DFT results

Sn2Pt5 (space group P4/mmm)
functional: HISS
mean atomic volume: 17.2 Å3/atom

C6H8N2O2 (space group P2_1/c), under 4.5 GPa
functional: HSE06+D3(BJ)
mean atomic volume: 7.2 Å3/atom
experiment: C6H8N2O2 (P21/c) at ambient pressure: volume 8.64 Å³/atom (173 K, diffraction)

V2Ta2SrO11 (space group Cm)
functional: r2SCAN
mean atomic volume: 14.9 Å3/atom

TiSSe (space group I2_12_12_1)
functional: r2SCAN
mean atomic volume: 27.7 Å3/atom

Cu4Y2As5 (space group I4/mmm)
functional: r2SCAN+rVV10
mean atomic volume: 17.5 Å3/atom

CH7F5N6O2S (space group P-1), under 2 GPa
functional: r2SCAN+D3(BJ)
mean atomic volume: 8.6 Å3/atom
experiment: CH7F5N6O2S (P-1) at ambient pressure: volume 10.11 Å³/atom (293 K, diffraction)

A15 Nb3Sn (space group Pm-3n)
functional: MACE-MPA-0 (machine-learned potential)
mean atomic volume: 19.0 Å3/atom
experiment: volume 18.42 Å³/atom (diffraction)

UAsTe (space group P4/nmm), +1.5% biaxial strain in the (001) plane
functional: MACE-MPA-0 (machine-learned potential)
mean atomic volume: 25.3 Å3/atom
experiment: unstrained UAsTe (P4/nmm): volume 25.36 Å³/atom (diffraction)

Co4CuIn3 (space group P3m1)
functional: MACE-MPA-0 (machine-learned potential)
mean atomic volume: 15.5 Å3/atom

Mg2PdY3 (space group P4/mmm)
functional: r2SCAN
mean atomic volume: 25.3 Å3/atom

V2CrS4Se2 (space group P3m1)
functional: rev-vdW-DF2
mean atomic volume: 18.1 Å3/atom

Mn2Li14O9 (space group P-3)
functional: PBEsol
mean atomic volume: 9.2 Å3/atom

Ge2S3H2 (space group R-3), under 1.5 GPa
functional: r2SCAN+D3(BJ)
mean atomic volume: 18.7 Å3/atom

Ni3Pt4Cr (space group I4/mmm), -3.6% strain applied along the [001] axis
functional: LDA
remark: doubtful
mean atomic volume: 12.5 Å3/atom

AlGaN2 (space group P3m1), +1.2% uniaxial strain along [11-20]
functional: PBEsol
mean atomic volume: 11.0 Å3/atom

MgHg3Te4 (space group R3m)
functional: r2SCAN
mean atomic volume: 35.1 Å3/atom